{"compound": "beta-NaFeO2-type MgSiN2", "system": "uniaxially strained by +1% along [100]", "method": "DFT (PBEsol)", "lattice constant a [Å]": 5.329, "lattice constant b [Å]": 6.441, "lattice constant c [Å]": 4.990, "density [g/cm³]": 3.118, "mean distance to the nearest neighbour [Å]": 1.829, "shortest distance from N to its first shell of neighbours [Å]": 1.738, "observed": "MgSiN2 (Pna21): a = 5.271, b = 6.469, c = 4.984 Å (10 K, time-of-flight neutron powder diffraction, on the paper's own axes); unstrained MgSiN2 (Pna21): density 3140 kg/m³, or 3.14 g/cm³ (ceramic, 300 K)"}
{"compound": "BaFe2PbO6", "space_group": "P4/mmm", "system": "(001) plane strained biaxially by -2.4%", "method": "DFT (PBEsol)", "lattice constant a [Å]": 3.773, "lattice constant c [Å]": 7.869, "density [g/cm³]": 8.186, "mean distance to the nearest neighbour [Å]": 2.059, "shortest distance from Ba to its first shell of neighbours [Å]": 2.668, "longest distance from Ba to its first shell of neighbours [Å]": 2.755}
{"compound": "ordered NiGe0.5Si0.5", "space_group": "Pmn21", "system": "uniaxially strained by +1% along [100]", "method": "DFT (PBE)", "lattice constant a [Å]": 3.425, "lattice constant b [Å]": 5.310, "lattice constant c [Å]": 5.721, "density [g/cm³]": 6.961, "mean distance to the nearest neighbour [Å]": 2.323, "shortest distance from Ge to its first shell of neighbours [Å]": 2.366}
{"compound": "rutile RuO2", "method": "DFT (PBE)", "lattice constant a [Å]": 4.524, "lattice constant c [Å]": 3.121, "density [g/cm³]": 6.917, "mean distance to the nearest neighbour [Å]": 1.956, "observed": "a = 4.51, c = 3.11 Å (tetragonal), density 6970 kg/m³ (tetragonal, 298 K)"}
{"compound": "ScVAs2Br2", "space_group": "Pm", "method": "PBE+D3(BJ)", "lattice constant a [Å]": 6.098, "lattice constant b [Å]": 3.552, "lattice constant c [Å]": 6.313, "density [g/cm³]": 4.925, "mean distance to the nearest neighbour [Å]": 2.506, "β of the conventional cell [°]": 90.59}
{"compound": "RuFe2Pt", "space_group": "P4/mmm", "method": "DFT (PBEsol)", "lattice constant a [Å]": 3.828, "lattice constant c [Å]": 3.505, "density [g/cm³]": 13.19, "mean distance to the nearest neighbour [Å]": 2.595}
{"compound": "Pb2Si", "space_group": "Imm2", "system": "uniaxially strained by -0.75% along [100]", "method": "r2SCAN meta-GGA", "lattice constant a [Å]": 4.468, "lattice constant b [Å]": 13.68, "lattice constant c [Å]": 6.574, "density [g/cm³]": 7.317, "mean distance to the nearest neighbour [Å]": 2.740, "shortest distance from Pb to its first shell of neighbours [Å]": 2.688}
{"compound": "Hf4Se7Te", "space_group": "Pm", "method": "PBE+D3(BJ)", "lattice constant a [Å]": 6.448, "lattice constant b [Å]": 3.733, "lattice constant c [Å]": 12.38, "density [g/cm³]": 7.772, "mean distance to the nearest neighbour [Å]": 2.678, "β of the conventional cell [°]": 90.10}